Computed values

compound; space group; system; method; volume [Å³ per atom]; measured
In4N3P; Cm; -; GFN1-xTB (tight binding); 19.7; -
Cs₂PdH₆; Fm3̄m; -; PET-MAD-S 1.6 (machine-learned potential); 20.1; -
carbon dioxide (CO₂); Cc; -; DFT-LDA; 7.6; CO2 (Pa-3): volume 14.82 Å³/atom (150 K, diffraction)
Sc2In3AlN6; P3m1; +1.2% biaxial strain in the (0001) plane; DFT (PBEsol); 11.6; -
Mg₃Zn₅S₆Te₂; P3m1; -; HISS+SOC; 22.9; -
TaNbCo₃Al₃; P4mm; +2% (001) biaxial strain; MS-B86bl; 13.8; -
WTi2Ge3; Amm2; -; DFT (PBEsol); 15.4; -
Na₂ScRuO₆; I4/mmm; -; r2SCAN meta-GGA; 12.1; -